Calculated properties

Task: estimate the GGA-PBEsol result for a neutral B interstitial in Ni3Cu in I4/mmm (32-atom cell).
Answer: average DOS within approximately ±0.4 eV of the Fermi level 1.324 states/eV per atom, spin polarization near E_F -43.41 %, total spin moment per cell 9.863 μB and largest atomic spin magnetic moment 0.515 μB

Task: estimate the HSEsol result for the ScCu4P2 (11-20) surface in R-3m, rhombohedral (3.9 Å thick layer).
Answer: calculated electronic band gap 0.0 eV

Task: estimate the r²SCAN result for antimony substituting for tellurium (SbTe) in InTeS in Cmcm, orthorhombic (substitution level 1/12).
Answer: substitution energy E_sub 0.3 eV

Task: estimate the GGA-PBEsol result for Ba2Pt4InSn in P-3m1, trigonal.
Answer: incompressibility 64 GPa

Q: What does rev-vdW-DF2 give for α-niobium hemicarbide in Pnma, orthorhombic?
A: The average DOS within approximately ±0.4 eV of the Fermi level is 0.505 states/eV per atom.

Task: estimate the HISS result for silicon substituting for arsenic (SiAs) (site 2 of 3) in Ca2Pt3CuAs4 in C222, orthorhombic (substitution level 1/12).
Answer: average DOS within approximately ±0.4 eV of the Fermi level 0.270 states/eV per atom

Q: What does GGA-PBEsol give for Hf2Cr3Si in P6_3/mmc, hexagonal?
A: The average DOS within approximately ±0.4 eV of the Fermi level is 0.885 states/eV per atom.

Q: What does r²SCAN give for yttrium substituting for calcium (YCa) in perovskite rubidium calcium hydride (Y doping level: 25%) (remark: doubtful)?
A: The total spin moment per cell is 0.111 μB and the largest atomic spin magnetic moment is 0.021 μB.

Task: estimate the r²SCAN result for BaAgAlGa2 in C2, monoclinic.
Answer: a-axis lattice constant 6.292 Å, cell parameter along the b axis 11.55 Å, unit cell dimension c 4.439 Å, D_calc 5.960 g/cm^3, average nearest-neighbor distance 2.822 Å and average bond length from Ga to its 4 closest atoms 2.689 Å

Task: estimate the GGA-PBEsol result for MnAu3 in I4/mmm, tetragonal.
Answer: E_f 0.0 eV atom⁻¹

Q: What does SOGGA11 give for ordered PbSnTe1.25Se0.75 in Cm, monoclinic?
A: The electron effective mass is 0.20 m_e.

When undoped LiTaO3 (R3c) is measured, the band gap is 4.8 eV (powder, UV-vis diffuse reflectance).
Q: What does BLYP give for silver substituting for tantalum (AgTa) in ferroelectric lithium metatantalate (substitution level 1/14)?
A: The calculated largest E_g near the Fermi energy is 2.541 eV and the calculated HOMO-LUMO gap is 1.236 eV.

Task: estimate the HSE12s result for the HfZrCoNi (110) surface in Amm2, orthorhombic (7.6 Å thick layer).
Answer: average DOS within approximately ±0.2 eV of the Fermi level 0.651 states/eV per atom

Task: estimate the GGA-PBEsol result for a neutral arsenic-on-indium antisite defect (AsIn) (site 5 of 7) in ordered In0.875Ga0.125As0.625Sb0.375 in R3m, rhombohedral (48-atom supercell, referenced to the pure elements) (remark: doubtful: it relaxed to a cell whose proportions differ from the given one's by over 8%).
Answer: defect formation energy 1.7 eV

Q: What does BEEF-vdW give for the BaCaCdPAs (110) surface in Cmc2_1, orthorhombic (12.7 Å thick layer)?
A: The ionization potential is 3.3 eV.

Q: What does r²SCAN give for a neutral gallium monovacancy (VGa) (5-fold site) in Sr2MgGa3Sn4 in C222, orthorhombic (30-atom supercell)?
A: The average DOS within approximately ±0.4 eV of the Fermi level is 0.361 states/eV per atom.

Q: What does TM give for CaMgAl in P-62m, hexagonal?
A: The average DOS within approximately ±0.4 eV of the Fermi level is 0.524 states/eV per atom.

Q: What does r2SCAN+D3(BJ)-ATM give for the La2ScTiO6 (010) surface in P2_1/c, monoclinic (5.7 Å thick layer)?
A: The ionization potential is 2.8 eV.

Task: estimate the rev-vdW-DF2 result for hafnium substituting for yttrium (HfY) (next to 2 Pt, 1 S and 3 Se) in Y4PtSe2S in P2/m, monoclinic (substitution level 1/16) (remark: doubtful: it includes the strain energy of another functional's geometry).
Answer: substitution energy E_sub 1.2 eV

Q: What does BEEF-vdW give for Sc substituting for Ti (14-fold site) in Ti in P6/mmm (1 in 36) (remark: doubtful: it includes the strain energy of another functional's geometry)?
A: The substitution energy E_sub is 0.2 eV.

Q: What does r²SCAN give for rubidium substituting for strontium (RbSr) in SrIn2SnO6 in R3, rhombohedral (substitution level 1/4)?
A: The total spin moment per cell is 1 μB and the largest atomic spin magnetic moment is 0.165 μB.

Task: estimate the GGA-PBEsol result for PbCd3Se2TeS in Fmm2, orthorhombic.
Answer: E_f -0.4 eV atom⁻¹

Task: estimate the HSE06 result for a neutral cadmium monovacancy (VCd) in ordered Cd0.5Hg0.5Se0.5Te0.5 in R3m, rhombohedral (28-atom supercell, referenced to the pure elements) (remark: doubtful: it includes the strain energy of another functional's geometry).
Answer: defect formation energy 3.2 eV

Q: What does r²SCAN give for Ir substituting for Ni (site 2 of 7) in PdNi7Ge4 in Pm (1 in 14)?
A: The substitution energy E_sub is 0.1 eV.